Task: estimate the r2SCAN meta-GGA result for Sc3AsTe3 [I4132, No. 214].
Answer: shear modulus 35 GPa and Young's modulus 86 GPa

Task: estimate the r2SCAN meta-GGA result for CaSc4Au5(001) [P4/mmm, No. 123].
Answer: work function 2.46 eV

Task: estimate the r²SCAN+rVV10 result for ordered SrSe0.75S0.25 [R-3m, No. 166].
Answer: bulk modulus 48 GPa

Task: estimate the strained cells' levels (r²SCAN, without spin-orbit coupling) result for ordered CuGaTe1.5S0.5 [C2, No. 5].
Answer: electrons' deformation potential 6.4 eV

Q: What does r2SCAN meta-GGA give for Cd5OS4 [I-4, No. 82]?
A: The electronic permittivity by r2SCAN is 5.71.

Task: estimate the r²SCAN+rVV10 result for TaOsTe4 [Pmn21, No. 31].
Answer: energy of formation -0.28 eV/atom

Task: estimate the r²SCANh result for Ti3Sn2O10 [Cmm2, No. 35].
Answer: electronic permittivity 5.19, lowest optical vibration at Γ -67 cm⁻¹ and highest vibration at Γ, with the longitudinal shift 810 cm⁻¹

Task: estimate the r2SCAN meta-GGA result for ZrSb [Cmcm].
Answer: volume 23.8 Å³/atom

Task: estimate the r2SCAN meta-GGA result for KNO2 [P21/c].
Answer: volume 17.6 Å³/atom
In the lab, KNO2 (Cm) shows a volume of 18.41 Å³/atom (diffraction).

Task: estimate the RPBE against the same mixture relaxed again result for cubic antiperovskite Ca3AuN (compare: mixture).
Answer: energy in RPBE above the mixture of its competing phases 23 meV per atom

Task: estimate the Meep, on r²SCAN result for Y4Pd2InGe4 [C2/m, No. 12].
Answer: wire-grid extinction ratio at 365 nm 30.6 dB and wire-grid transmittance at 365 nm 65 %

Q: What does r2SCAN meta-GGA give for YZr4N6 [Cmcm, No. 63]?
A: The net moment is 0.00 μB/atom.

Q: What does r²SCAN+rVV10 give for HgIn4Te3(10-1) [P2/c, No. 13]?
A: The surface energy is 0.37 J/m2.

Q: What does Boltzmann equation in r²SCAN+rVV10 give for GaSiTe [R-3m, No. 166]?
A: The share of the lattice thermal conductivity that is tunnelling between modes at 300 K by the Boltzmann equation in r2SCAN is 0.17 %, the ratio of the lattice thermal conductivity in r2SCAN with dispersion forces at 300 K in the best direction to that in the worst is 14.0, the lattice thermal conductivity in r2SCAN with dispersion forces at 300 K in the worst direction is 2.40 W/(m K), the mean width of the phonons, as a share of their frequency, in r2SCAN with dispersion forces at 300 K is 0.4 % and the mean lattice thermal conductivity at 300 K by the Boltzmann equation in r2SCAN is 23.24 W/(m K).

Task: estimate the r²SCAN+DMFT at 600 K, paramagnetic, with an assumed rate for phonons result for SrNiO3 [Pm-3m, No. 221] (remark: with mostly assumed scattering).
Answer: resistivity at 600 K by DMFT 172 μΩ cm and Seebeck coefficient at 600 K by DMFT -31.2 μV/K

Task: estimate the HSE06 hybrid DFT result for YCu3Se3 [R-3].
Answer: computed least direct gap 2.05 eV, computed band gap with spin-orbit coupling 1.95 eV, density 6.09 g/cm³ and energy above competing phases -27 meV/atom
When YCu3Se3 (trigonal, Cu2Gd2/3Se2 type) is measured, the density is 6.14 g/cm³ (X-ray). When YCu3Se3 (trigonal, P-3) is measured, the band gap is 0.88 eV (thermal gap from conductivity).